We ran PBE0 on a neutral W-on-Mo antisite in WMoS3Se (space group P3m1) (24-atom cell) and found that its calculated largest energy gap near the Fermi level is 2.192 eV and its calculated HOMO-LUMO gap is 2.192 eV.

We ran HSE06 on a neutral N vacancy (site 1 of 4) in GeSi2N4 (space group P21/m) (28-atom cell) and found that its calculated largest energy gap near the Fermi level is 2.171 eV and its calculated HOMO-LUMO gap is 0.000 eV.

We ran PBEsol on a substitutional silver impurity at the zinc site (site 3 of 3) in ordered Mg₀.₄Zn₀.₆O (space group Cm) (site fraction 1/9) (remark: doubtful: it relaxed to a cell whose proportions differ from the given one's by over 8%) and found that its calculated largest energy gap near the Fermi level is 0.859 eV and its calculated HOMO-LUMO gap is 0.000 eV. When Mg0.4Zn0.6O (alloy, wurtzite, P63mc) is measured, the optical gap is 4.35 eV (film, 298 K, approximate, excitonic absorption edge, barrier layers, optical transmittance).

When ordered K₀.₅Na₀.₅I (space group R-3m) is calculated with HSE06@PBE, the calculated largest energy gap near the Fermi level is 4.753 eV and the calculated HOMO-LUMO gap is 4.753 eV.

We ran r2SCAN+D3(BJ) on a substitutional aluminum impurity at the tin site (site 1 of 2) in MgCdSn₂O₆ (space group R3) (site fraction 1/8) and found that its calculated largest energy gap near the Fermi level is 2.487 eV and its calculated HOMO-LUMO gap is 0.000 eV.

We ran HSE06@PBE on a neutral oxygen vacancy defect (site 3 of 5) in TaNbO₅ (space group Pm) (28 atoms per supercell) and found that its calculated largest energy gap near the Fermi level is 2.566 eV and its calculated HOMO-LUMO gap is 1.128 eV.

We ran PBE on HfSiC₂ (space group P3m1) and found that its calculated largest energy gap near the Fermi level is 1.076 eV and its calculated HOMO-LUMO gap is 1.076 eV.

We ran HSE06@PBE on Mg₂H₂O₃ (space group P-3m1) and found that its calculated largest energy gap near the Fermi level is 6.012 eV and its calculated HOMO-LUMO gap is 6.012 eV.

We ran r²SCAN on the neutral fluorine interstitial in anti-ReO3 Cu₃N (32 atoms per supercell) and found that its calculated largest energy gap near the Fermi level is 0.262 eV and its calculated HOMO-LUMO gap is 0.000 eV. When undoped Cu3N (Pm-3m) is measured, the band gap is 1.75 eV.

We ran GFN1-xTB (tight binding) on a substitutional nitrogen impurity at the carbon site (site 8 of 8) in ordered Sn₀.₁₂₅Si₀.₈₇₅C (space group Cm) (6.25% N doping) and found that its calculated largest energy gap near the Fermi level is 1.907 eV and its calculated HOMO-LUMO gap is 0.000 eV.

We ran LDA on Hf₂ZrS₂Se₄ (space group Cm) and found that its calculated largest energy gap near the Fermi level is 0.491 eV and its calculated HOMO-LUMO gap is 0.491 eV.

When a substitutional silicon impurity at the indium site (site 1 of 2) in ordered In₀.₄Al₀.₆Sb (space group R3m) (7.14% Si doping) is calculated with PBE, the calculated largest energy gap near the Fermi level is 0.223 eV and the calculated HOMO-LUMO gap is 0.000 eV.

We ran HSE06 on a substitutional zinc impurity at the aluminum site in Sc₂AlN₃ (space group P2₁/m) (site fraction 1/4) and found that its calculated largest energy gap near the Fermi level is 1.476 eV and its calculated HOMO-LUMO gap is 0.000 eV.

When ordered Mg₀.₅Cd₀.₅S (space group R3m) is calculated with HSE06@PBE, the calculated largest energy gap near the Fermi level is 2.895 eV and the calculated HOMO-LUMO gap is 2.895 eV.

When a substitutional phosphorus impurity at the oxygen site in a sheet of SnO₂ (4.17% P doping) is calculated with PBEsol, the calculated largest energy gap near the Fermi level is 1.627 eV and the calculated HOMO-LUMO gap is 0.391 eV.

We ran PBE on spinel ZnGa₂O₄ (space group Fd-3m) and found that its calculated largest energy gap near the Fermi level is 2.278 eV and its calculated HOMO-LUMO gap is 2.278 eV.

We ran GFN1-xTB (tight binding) on a neutral Ge-on-Si antisite (site 3 of 3) in Ge3Si5 (space group C2/c) (32-atom cell) and found that its calculated largest energy gap near the Fermi level is 0.308 eV and its calculated HOMO-LUMO gap is 0.308 eV.

We ran PBE on a substitutional lanthanum impurity at the strontium site in BaSrTi₂O₆ (space group Cm) (site fraction 1/4) and found that its calculated largest energy gap near the Fermi level is 2.020 eV and its calculated HOMO-LUMO gap is 0.000 eV. Experimentally, Ba0.5Sr0.5TiO3 (alloy, Pm-3m) has an optical gap of 3.05 eV (film, spin-coated at 5500 rpm on Si(100), annealed 850 C, reflectance Tauc plot).

When a substitutional indium impurity at the zinc site (site 1 of 2) in CdZn₂Te₃ (space group P3m1) (site fraction 1/8) is calculated with PBE (remark: doubtful: the moment doesn't fit the electron count, so bands are partly filled on this k-mesh), the calculated largest energy gap near the Fermi level is 0.419 eV and the calculated HOMO-LUMO gap is 0.000 eV.

When ordered Cd₀.₅Hg₀.₅Se (space group P3m1) is calculated with HSEsol, the calculated largest energy gap near the Fermi level is 0.471 eV and the calculated HOMO-LUMO gap is 0.471 eV.

We ran PBE+D3(BJ) on a substitutional phosphorus impurity at the selenium site (next to 3 Ga) in ordered In₀.₅Ga₀.₅Se (space group P6₃mc) (biaxial ε∥ = -1.5% on (0001), 25% P) and found that its calculated largest energy gap near the Fermi level is 0.217 eV and its calculated HOMO-LUMO gap is 0.000 eV.

We ran PBE0 on a neutral silicon vacancy defect (site 1 of 4) in Si₆C₅Ge (space group R3) (24 atoms per supercell) (remark: doubtful: the moment doesn't fit the electron count, so bands are partly filled on this k-mesh) and found that its calculated largest energy gap near the Fermi level is 0.402 eV, its calculated HOMO-LUMO gap is 0.000 eV, its total magnetization of the cell is 0.998 μ_B and its largest single-site spin moment (m_max) is 0.324 μ_B.

We ran rVV10 on a substitutional iodine impurity at the tellurium site (next to 3 Bi) in GeBi₂Te₄ (space group R3m) (site fraction 1/16) and found that its calculated largest energy gap near the Fermi level is 0.236 eV and its calculated HOMO-LUMO gap is 0.000 eV. In the lab, undoped GeBi2Te4 (R-3m) shows a band gap of 0.2 eV.

We ran HSE06 on InAl2As3 (space group P3m1) and found that its calculated largest energy gap near the Fermi level is 1.708 eV and its calculated HOMO-LUMO gap is 1.708 eV.